Experiment gives SnS (Pnma) a thermal conductivity of 1.918 W/(m K) (polycrystal, 99% dense, 323 K, total conductivity from thermal diffusivity). According to DFT-PBEsol, alpha-SnS (space group Pnma) (remark: doubtful: it relaxed to a cell whose proportions differ from the given one's by over 8%) has a lowest optical phonon at the zone centre (negative if imaginary) of 37.39 cm⁻¹, a mean lattice thermal conductivity at 300 K of 2.008 W/(m K) and a mean lattice thermal conductivity at 300 K with a single isotope of each element of 2.040 W/(m K).

At the DFT-HSE06 level, LaTiPt2Ge2 (space group P-3m1) shows a lowest optical phonon at the zone centre (negative if imaginary) of -26.75 cm⁻¹.

At the PET-OMAD-S (machine-learned potential) level, YSc2InN (space group P4/mmm) (+1.5% uniaxial strain along [110], other dimensions held) shows a lowest optical phonon at the zone centre (negative if imaginary) of 109.5 cm⁻¹.

According to DFT-HSE06, KInS (space group P21/m) has a lowest optical phonon at the zone centre (negative if imaginary) of 51.72 cm⁻¹.